We ran r2SCAN meta-GGA on Ge6Si5C3 (Cm) and found that its E_form is 0.32 eV atom⁻¹.
We ran r2SCAN meta-GGA on CaPbSn2Te4 (No. 65) and found that its V/N is 33.3 Å³ per atom.
When NaLiWO4 (I-4) (on the lattice of NaLiCrO4) is calculated with LAK (remark: doubtful), the hole effective mass (harmonic mean over directions) is 5.689 m_0.
We ran r2SCAN+rVV10 on AgSnAs (No. 166) and found that its near-Fermi-level density of states (DOS, window half-width ≈ 0.2 eV) is 0.263 states/eV per atom.
We ran r2SCAN meta-GGA on Ga6AsBi5 (No. 146) and found that its computed Eg is 0.00 eV.
When FePdNi (I4mm) is calculated with r2SCAN meta-GGA, the energy per atom referenced to the C2/m structure is 13.57 meV per atom, the ν (Hill average) is 0.344, the longitudinal wave velocity of the polycrystalline aggregate is 5.331 km/s, the polycrystalline transverse sound velocity is 2.603 km/s and the Debye temperature derived from elastic moduli is 374.0 K.
When Sr2Mo2CP2 (No. 12) (constrained to the Sr2Mn2CP2 lattice) is calculated with PBEsol+DMFT, the largest long-lived d-shell local moment in the paramagnetic state is 0.222 μ_B, the max. instantaneous d moment is 1.732 μ_B and the quasiparticle mass renormalization is 1.183.
When Zn5S3Se2 (No. 160) is calculated with r2SCANh, the computed minimum direct band gap is 2.645 eV.
We ran r2SCAN meta-GGA on La2Mn2Al2C (No. 12) and found that its E_form is -0.29 eV atom⁻¹.
When Co5Pd2 (No. 12) is calculated with DFT (PBEsol), the near-Fermi-level density of states (DOS, window half-width ≈ 0.2 eV) is 0.980 states/eV per atom, the degree of spin polarisation around EF is -73.04 % and the largest local magnetic moment (spin contribution) is 1.760 μ_B.
We ran rVV10 on C6H12N2O8 (No. 2) (at 2 GPa) and found that its computed minimum direct band gap is 3.818 eV.
When TiTaNb (alloy, Im-3m) is measured, the Debye temperature is 222 K (calorimetric, T³ term of normal-state heat capacity). We ran r2SCAN meta-GGA on TiTaNb (No. 156) and found that its Debye temperature derived from elastic moduli is 285.2 K.